Simulation summary

At the DFT-HSE06 level, CdO [Fm-3m] shows a calculated minimum direct band gap of 2.228 eV. As measured, CdO (Fm-3m) has a smallest direct gap of 2.3 eV (rock salt). According to DFT-HSE06, La4Te3SeS3 [C2] (same cell size and shape as Y4Te3SeS3) has a calculated minimum direct band gap of 2.241 eV. According to DFT-PBEsol, foordite tin niobate (ε_[100] = -2.4%, uniaxial) has a calculated minimum direct band gap of 1.762 eV. At the DFT-HSE06 level, ordered Mg0.75Zn0.25S0.25Te0.75 [R3m] (same cell size and shape as Cd3ZnSTe3) shows a calculated minimum direct band gap of 2.144 eV. At the GW (G0W0 from HSE06) level, RbKCa2Sb2 [P4mm] shows a calculated minimum direct band gap of 2.736 eV. At the HLE17 level, Li3SbTe4 [I-42m] shows a calculated minimum direct band gap of 1.079 eV. According to DFT-HSE06, GaAlBP3 [P3m1] (at 4 GPa) has a calculated minimum direct band gap of 2.081 eV. At the DFT-HSE06 level, YSc2InN4 [Pmmm] shows a calculated minimum direct band gap of 1.795 eV. According to DFT-HSE06, K2CdSiS3Te [Cm] has a calculated minimum direct band gap of 2.560 eV. According to DFT-HSE06, AgInSiS4 [I-4] (same cell size and shape as AgInSiSe4) has a calculated minimum direct band gap of 3.014 eV. According to DFT-r2SCAN, wurtzite boron monoarsenide [P63mc] (at a pressure of 4 GPa) has a calculated minimum direct band gap of 2.571 eV. In the lab, BAs (zinc blende, F-43m) at ambient pressure shows a smallest direct gap of 4.12 eV (300 K, spectroscopic ellipsometry). According to DFT (LDA), SnO2 [Cc] has a calculated minimum direct band gap of 2.187 eV. In the lab, SnO2 (rutile, P42/mnm) shows a band gap of 3.6 eV (single crystal).